First-principles data

Compound  Space group  Theory  Volume [Å³/atom]  measured
hexagonal CeIr3B2  P6/mmm, No. 191  r2SCAN meta-GGA  13.6  volume 13.48 Å³/atom (diffraction)
tetragonal Sc5RuGa4  P4/mmm, No. 123  r2SCAN meta-GGA  18.2  -
monoclinic BaAu3Bi  C2/m, No. 12  r²SCAN+rVV10  25.9  -
monoclinic Ba2Sr3Ca5  C2/c, No. 15  r2SCAN meta-GGA  52.2  -
tetragonal YCu2Al9  I4_1/amd, No. 141  r2SCAN meta-GGA  16.4  -
tetragonal CuAl2  I4/mmm, No. 139  r2SCAN meta-GGA  14.2  CuAl2 (I4/mcm): volume 14.96 Å³/atom (diffraction)
orthorhombic In2GaBi2  Ibam, No. 72  r²SCAN+rVV10  26.3  -
hexagonal Zr2Ni3Ge  P6_3/mmc, No. 194  r2SCAN meta-GGA  14.4  -